DFT results

At the a learned potential, which relaxed it where DFT didn't level, tetragonal BeHfF₆ (space group P4̄) shows a volume, as a learned potential alone relaxes it of 12.51 Å³ per atom, a formation energy, as a learned potential alone relaxes it of -3.680 eV per atom and an energy above rivals, as a learned potential alone relaxes it of 187 meV per atom. At the r2SCAN meta-GGA level, Fe2BS (space group P63/mmc) shows an energy of formation of -0.02 eV per atom. According to r²SCAN+rVV10 fit to orders, mean field, CsCoO2 (space group P212121) (transition: Néel) has a mean-field Néel temperature by the fit to orders of 1102 K. According to r2SCAN meta-GGA, rhombohedral LiBeH₃ (space group R3̄c) has a volume of 6.2 Å³ per atom. When LiBeH3 (Pnma) is measured, the volume is 6.30 Å³/atom (diffraction). According to HSE06 hybrid DFT, tetragonal Li₂SrTiO₄ (space group I4̄2m) has a volume of 12.0 Å³ per atom. At the r2SCAN meta-GGA level, cubic V₄Os₃Si (space group Im3̄m) shows a density of 12.30 g/cm³, a cohesive energy of 6.24 eV/atom and a states at Fermi level of 0.80 per eV per atom. At the r2SCAN meta-GGA level, trigonal Cd₂Fe(CN)₆ (space group P3̄1m) shows a volume of 14.5 Å³ per atom. According to HSE06 hybrid DFT, orthorhombic YBiS₃ (space group Pnma) has a calculated band gap of 2.34 eV. According to r²SCAN+U fit to orders, tetragonal SrCrO₂ (space group P4/mmm) (transition: Néel) has a Curie-Weiss temperature by the fit to orders of -1194 K, a magnon bandwidth by the fit to orders of 115 meV and a magnon speed by the fit to orders of 46.2 km/s. At the r2SCAN meta-GGA level, cubic CsBa₃GeCl₃ (space group Pm3̄m) shows an energy of formation of -1.89 eV per atom. At the DFT (PBE) level, tetragonal HfGeTe (space group P4/nmm) shows a net moment of 0.00 μB per atom. At the r2SCAN meta-GGA level, monoclinic CsBiSiS₄ (space group P2₁/c) shows an electronic permittivity by r2SCAN of 5.24. At the G0W0@r²SCAN, before the exciton level, orthorhombic KHSO₄ (space group P2₁2₁2₁) shows a calculated band gap by G0W0, before the exciton of 9.75 eV. At the DFT (PBE) level, tetragonal BaGd₂ZnS₅ (space group I4/mcm) shows an energy of formation of -1.81 eV per atom. At the DFT (PBE) level, TaS2 (space group P-3m1) shows a density of 6.11 g/cm³, an energy above competing phases of 21 meV/atom, a cohesive energy of 5.79 eV/atom and a states at Fermi level of 0.50 per eV per atom. As measured, TaS2 (P-3m1) has a density of 7.1 g/cm³ (1s, pycnometry). As measured, TaS2 (phase not stated) has a cohesive energy of 5.87 eV per atom. According to r2SCAN meta-GGA, orthorhombic BaLaIn₄ (space group Pmma) has a calculated band gap of 0.00 eV.